DFT results

cubic magnesium germanide was studied in r2SCAN (remark: without LO-TO splitting), where its highest Γ-point phonon frequency equals 264 cm-1.
Within r2SCAN, TlY2RbTe4 [P-6m2, No. 187] is found to have a ΔEf of -1.47 eV atom⁻¹.
Within r2SCAN+rVV10, ScAlTa2O8 [P2/m] is found to have an average electron effective mass of 0.95 m_0.
Within HSE06, MgSn2Zn2O5 [R3m] is found to have a ΔEf of -1.37 eV atom⁻¹.
RbAgZnO2 [I4mm] was studied in BLYP, where its ΔEf equals -0.91 eV atom⁻¹.
Ca2RbCsSb2 [P4mm, No. 99] (on the lattice of CsRbCa2Bi2) was studied in r2SCAN, where its εs equals 11.5.
Within LDA, AgZn [P4/nmm, No. 129] is found to have an average volume per atom of 14.6 Å³/atom. In the lab, AgZn (Pm-3m) shows a volume of 15.72 Å³/atom (diffraction).
Hf2ZrRh [P4/mmm] (+1.6% uniaxial strain along [110]) was studied in r2SCAN (remark: without LO-TO splitting), where its highest Γ-point phonon frequency equals 185 cm-1.
Within TPSS, NbPt [P4/mmm] is found to have an average volume per atom of 16.2 Å³/atom.
Within PET-MAD-S 1.6 (machine-learned potential), GaAu3Ba2 [Pmm2, No. 25] is found to have a bulk modulus of 50 GPa.
BiSbSTe2 [Cm] was studied in RS-DDH, where its calculated electronic band gap equals 0.62 eV.
CuCo2Ti3 [P4/mmm, No. 123] (+1.5% biaxial strain in the (001) plane) was studied in PBEsol+DMFT, where its maximum dynamically screened moment of a d shell in the paramagnetic state equals 0.420 μB, its max. instantaneous d moment equals 1.657 μB and its mass enhancement m*/m equals 1.482.
montroydite (mercuric oxide) (-2% biaxial strain in the (001) plane) was studied in PBEsol+D3(BJ) (remark: doubtful: it relaxed to a cell whose proportions differ from the given one's by over 8%), where its calculated lowest direct bandgap equals 0.765 eV.
AgRu7 [P4/mmm] was studied in AM05, where its N(E) within ~0.2 eV of EF equals 0.991 states/eV per atom.
TlCdCsF4 [I4mm, No. 107] was studied in vdW-DF-cx, where its lowest zone-center optical phonon frequency (negative if imaginary) equals -49.87 cm-1.
Al2Sr3P4 [C2/c, No. 15] was studied in r2SCAN+D3(BJ)-ATM, where its average electronic part of the relative permittivity equals 7.273 and its static refractive index n(0) averaged over directions equals 2.697.